First-principles data

Calculations on L12 Pd3Ti with DFT (r2SCAN) yield an energy of formation of -0.65 eV per atom. When Pd3Ti (P63/mmc) is measured, the formation enthalpy is -260 kJ/mol (powder, direct synthesis calorimetry). Calculations on Zr8O3N2 in C2/m, #12 with DFT (r2SCAN) yield an energy of formation of -1.94 eV per atom. Calculations on ZnF2 in Pbcn with DFT (r2SCAN) yield an energy of formation of -2.59 eV per atom. Measurements on ZnF2 (P42/mnm) find a formation enthalpy of -764 kJ/mol (298 K, thermochemical tables). Calculations on ZnCu2SiSe3S in Cm, #8 with r2SCANh yield an energy of formation of -0.58 eV per atom. With DFT (r2SCAN), we obtain for vanadium indium carbide (V5InC2) in Immm, #71 an energy of formation of -0.34 eV per atom. Calculations on HfSiS in P4/nmm, #129 with optB86b-vdW yield an energy of formation of -1.23 eV per atom. Calculations on PdSbAs in P213 with DFT (r2SCAN) yield an energy of formation of -0.33 eV per atom. Calculations on zirconium tantalum carbide (ZrTaC2) in P4/mmm, #123 with DFT (r2SCAN) yield an energy of formation of -0.85 eV per atom.